crystal	symmetry	system	observed	functional	remark	result
rock-salt indium arsenide	Fm-3m	-	bulk modulus 40.6 GPa (rock-salt, high-pressure phase, extrapolated to zero pressure, EDXD)	PBE	-	bulk modulus B 61 GPa
PdNiAuZn	P4222	-	-	PBE	doubtful: it includes the strain energy of another functional's geometry	formation energy -0.2 eV/atom
Al3 Cu1 Ni1	P3m1	under an applied pressure of 2.5 GPa	-	PBEsol	-	cell parameter a 4.036 Å; lattice parameter c 4.858 Å; D_calc 4.924 g/cm3; average nearest-neighbor distance 2.412 Å; smallest first-neighbour distance of nickel 2.392 Å; maximum distance from Ni to its first-shell neighbors 2.728 Å
Li1 O3 Zn2	C2/c	-	-	r2SCAN+D3(BJ)	doubtful	density of states within about 0.4 eV of the Fermi energy 0.574 states/eV per atom
Ge2 O8 Si1 W1	Cmm2	-	-	PET-OMat-S (machine-learned potential)	without LO-TO splitting	highest Γ-point phonon frequency 849 cm^-1
Mo1 W1	R-3m	-	-	vdW-DF2	-	cell volume per atom 17 Å³/atom
B2 In1 N3	-	two-dimensional (2D) nanosheet, uniaxial strain of +1.5% in the sheet plane, transverse to the shortest primitive vector	-	LDA	-	calculated lowest direct band-gap energy E_dir 3.287 eV
Sc2Ge2O5	P-3m1	-	-	LDA (VWN)	-	m_e* 0.63 m₀
sodium iodide (NaI)	Fm-3m	-	band gap 5.9 eV (at an uncertain temperature)	HSE06	-	calculated lowest direct band-gap energy E_dir 4.572 eV
Al1 N2 Y1	P4/mmm	-	-	PBE	-	m_e* 0.07 m₀
Mg3 S1 Se2	I-4m2	-	-	MACE-MPA-0 (machine-learned potential)	-	formation energy -1.3 eV/atom
Cd1 S2 Te1 Zn2	P3m1	-	-	PET-OMat-S (machine-learned potential)	-	formation energy -0.6 eV/atom
Al2 Bi1 Lu1 O6	P4/mmm	-	-	PBE	-	calculated lowest direct band-gap energy E_dir 3.020 eV
HZO (HfZrO4)	I-4m2	-	-	PBEsol	-	elastic modulus C33 226.9 GPa; elastic modulus C44 22.27 GPa
Ca3 O9 Sn1 Ti2	Pm	with the lattice vectors of Pb3Ti2SnO9	-	LAK	-	calculated lowest direct band-gap energy E_dir 3.728 eV
Ag1 Br2 Cu1	R3m	ε_[0001] = +1.5%, uniaxial	-	GFN1-xTB (tight binding)	-	ΔE vs. the undeformed cell 0.678 meV per atom; uniaxial stress (tension positive) 0.536 GPa